| compound | symmetry | case | functional | result | experiment |
|---|---|---|---|---|---|
| magnesium iron oxide (MgFeO$_{3}$) | R$\bar{3}$ | - | r2SCAN | electronic density of states near the Fermi level (within about 0.2 eV) 0.586 states/eV per atom; spin polarization near E$_{F}$ -100 %; largest atomic spin magnetic moment 1.762 Bohr magnetons | - |
| Ni3PdSi4 | Pm | +2.4% uniaxial strain along [010] | PBEsol | electronic density of states near the Fermi level (within about 0.2 eV) 0.267 states/eV per atom; elastic strain energy 2.470 meV atom⁻¹; uniaxial tensile stress (negative in compression) 2.891 GPa | - |
| tungsten rhenium oxide (WReO$_{6}$) | P4/mmm | +3% biaxial strain in the (110) plane | r2SCAN | electronic density of states near the Fermi level (within about 0.2 eV) 0.178 states/eV per atom; elastic strain energy 31.56 meV atom⁻¹; mean in-plane stress (negative in compression) 12.35 GPa | - |
| intermetallic NiCu$_{2}$AuSn$_{2}$ | I4mm | - | PBE | electronic density of states near the Fermi level (within about 0.2 eV) 0.369 states/eV per atom | - |
| Ti2V2GeSi | P4mm | on the lattice of Hf2V2GeSi | PBE | electronic density of states near the Fermi level (within about 0.2 eV) 0.654 states/eV per atom | - |
| barium zinc osmium oxide (Ba$_{2}$ZnOsO$_{6}$) | Fm$\bar{3}$m | at 3 GPa | r2SCAN | electronic density of states near the Fermi level (within about 0.2 eV) 0.447 states/eV per atom; spin polarization near E$_{F}$ 100 %; largest atomic spin magnetic moment 0.876 Bohr magnetons | - |
| In$_{3}$GaNSb$_{3}$ | Pmm2 | - | SCAN | electronic density of states near the Fermi level (within about 0.2 eV) 0.179 states/eV per atom | - |
| CrB-type HfPt | - | - | r2SCAN | electronic density of states near the Fermi level (within about 0.2 eV) 0.428 states/eV per atom; ⟨v$_{F}$⟩ 4.473 10⁵ m/s; melting point 2238 K | - |
| SnVS$_{2}$Se$_{2}$ | - | nanosheet, on the lattice of SnHfS2Se2 | WC | electronic density of states near the Fermi level (within about 0.2 eV) 0.461 states/eV per atom; spin polarization near E$_{F}$ 38.02 %; largest atomic spin magnetic moment 0.619 Bohr magnetons | - |
| intermetallic Ta$_{3}$NbRu$_{4}$ | Pmmm | - | r2SCAN | electronic density of states near the Fermi level (within about 0.2 eV) 0.796 states/eV per atom | - |
| VNbO4 | Cmmm | - | PBE | electronic density of states near the Fermi level (within about 0.2 eV) 0.576 states/eV per atom; spin polarization near E$_{F}$ 84.51 %; largest atomic spin magnetic moment 1.301 Bohr magnetons | - |
| Co | Fm$\bar{3}$m | - | PBE | electronic density of states near the Fermi level (within about 0.2 eV) 1.123 states/eV per atom; ⟨v$_{F}$⟩ 3.839 10⁵ m/s; spin polarization near E$_{F}$ -73.58 %; largest atomic spin magnetic moment 1.692 Bohr magnetons | Co (cubic close-packed (fcc), nanocrystalline, Fm-3m): ordered moment 1.8 μB (film, 21.6 nm, for Co, 300 K, SQUID magnetometry) |
| intermetallic AgIn | P4/mmm | - | PBE | electronic density of states near the Fermi level (within about 0.2 eV) 0.344 states/eV per atom; ⟨v$_{F}$⟩ 11.93 10⁵ m/s | - |
| barium strontium niobium oxide (BaSrNb$_{2}$O$_{6}$) | P4/mmm | +2% biaxial strain in the (100) plane | PBE | electronic density of states near the Fermi level (within about 0.2 eV) 0.273 states/eV per atom; mean in-plane stress (negative in compression) 6.837 GPa | - |
| niobium molybdenum nitride (NbMoN$_{2}$) | P$\bar{3}$m1 | +1.5% shear strain between [1-100] and [0001] | PBEsol | electronic density of states near the Fermi level (within about 0.2 eV) 0.386 states/eV per atom; elastic strain energy 2.012 meV atom⁻¹; shear stress σ$_{s}$ 4.240 GPa | - |
| tin germanide (SnGe$_{3}$) | P$\bar{4}$m2 | +2% uniaxial strain along [110], other dimensions held | LDA | electronic density of states near the Fermi level (within about 0.2 eV) 0.060 states/eV per atom; elastic strain energy 3.004 meV atom⁻¹; uniaxial tensile stress (negative in compression) 1.937 GPa | - |
| Li$_{2}$H$_{2}$AsCl | Pm | on the lattice of Li2H2PCl | vdW-DF | electronic density of states near the Fermi level (within about 0.2 eV) 0.059 states/eV per atom | - |
| Ni2IrCuAl2 | P-4m2 | - | PW91 | electronic density of states near the Fermi level (within about 0.2 eV) 0.715 states/eV per atom | - |
| iron nickel aluminum antimonide (Fe$_{3}$Ni$_{3}$AlSb) | Amm2 | +1.5% biaxial strain in the (001) plane | AM05 | electronic density of states near the Fermi level (within about 0.2 eV) 0.865 states/eV per atom; spin polarization near E$_{F}$ -36.54 %; largest atomic spin magnetic moment 2.033 Bohr magnetons | - |
| TaSiC$_{2}$ | P3m1 | - | PBE | electronic density of states near the Fermi level (within about 0.2 eV) 0.272 states/eV per atom | - |
| hafnium tungsten nitride (Hf$_{2}$W$_{2}$N$_{5}$) | C2/m | +1.5% biaxial strain in the (001) plane | LDA | electronic density of states near the Fermi level (within about 0.2 eV) 0.217 states/eV per atom; elastic strain energy 8.639 meV atom⁻¹; mean in-plane stress (negative in compression) 8.454 GPa | - |
| L12 Fe3Ni | Pm-3m | at 3 GPa | AM05 | electronic density of states near the Fermi level (within about 0.2 eV) 1.478 states/eV per atom; ⟨v$_{F}$⟩ 2.337 10⁵ m/s; spin polarization near E$_{F}$ 23.54 %; largest atomic spin magnetic moment 1.726 Bohr magnetons | - |
| LuTe3 | - | sheet | PBEsol | electronic density of states near the Fermi level (within about 0.2 eV) 0.327 states/eV per atom | - |
| RuPt | P4/mmm | +0.8% biaxial strain in the (001) plane | WC | electronic density of states near the Fermi level (within about 0.2 eV) 1.398 states/eV per atom; ⟨v$_{F}$⟩ 4.655 10⁵ m/s; elastic strain energy 2.580 meV atom⁻¹; mean in-plane stress (negative in compression) 3.262 GPa | - |